Simulation summary

formula; space group; case; functional; remark; result; experiment
monoclinic InGaAlAs3 (indium gallium aluminum arsenide); Cm; Cm chemical order, 57% hetero-pairs; PET-OMAD-S (machine-learned potential); -; formation energy -0.30 eV per atom; -
trigonal La2YLuO6 (lanthanum yttrium lutetium oxide); P3m1; -3% biaxial strain parallel to (0001), zero out-of-plane strain; PBEsol; -; "mean distance to the nearest neighbour 2.265 Å; shortest distance from Lu to its first shell of neighbours 2.160 Å; longest distance from Lu to its first shell of neighbours 2.164 Å"; -
orthorhombic LaZn2 intermetallic; Imma; -; r2SCAN; -; longest distance from Zn to its first shell of neighbours 2.823 Å; -
rhombohedral InGaPSb; R3m; -; PET-MAD-S 1.6 (machine-learned potential); -; volume 27.2 Å³ per atom; -
orthorhombic NaH2AlCO5; Imma; uniaxially strained by -2% along [001]; PBEsol; -; volume 9.6 Å³ per atom; unstrained NaH2AlCO5 (Imma): volume 9.84 Å³/atom (diffraction)
tetragonal K2FCl; P4/mmm; -; PBEsol; doubtful; hole mass (harmonic mean over directions) 3.594 m_e; -
monoclinic Al2Ga2GeO8; C2/m; -; PBEsol; -; "hole mass (harmonic mean over directions) 3.564 m_e; shear modulus (Hill average) 83.82 GPa; Young's modulus (Hill average) 216.7 GPa; Poisson's ratio (Hill average) 0.293; longitudinal speed of sound in a polycrystal 7.745 km/s"; -
spinel In2ZnO4; Fd-3m; -; LDA; without LO-TO splitting; highest zone-center phonon frequency 600 cm⁻¹; -
CuAu-type In0.5Ga0.5As; -; uniaxially strained by -1.5% along [110]; AM05; without LO-TO splitting; highest zone-center phonon frequency 237 cm⁻¹; -
hexagonal Pt6GeSi2; P-6; +3% biaxial strain parallel to (0001), zero out-of-plane strain; rSCAN; -; calculated band gap 0.00 eV; -
HfMoN2; P-6m2; -1.6% uniaxial strain along [1-100]; PBEsol; -; "lattice constant a 3.573 Å; lattice constant c 4.387 Å; density 10.21 g/cm³; mean distance to the nearest neighbour 2.072 Å; shortest distance from Hf to its first shell of neighbours 2.074 Å; longest distance from Hf to its first shell of neighbours 2.194 Å"; -
orthorhombic SnSi2Ge3; Imm2; +2.4% (001) biaxial strain; PBE; -; "longest distance from Sn to its first shell of neighbours 2.702 Å; strain normal to the (001) plane -1.799 %"; -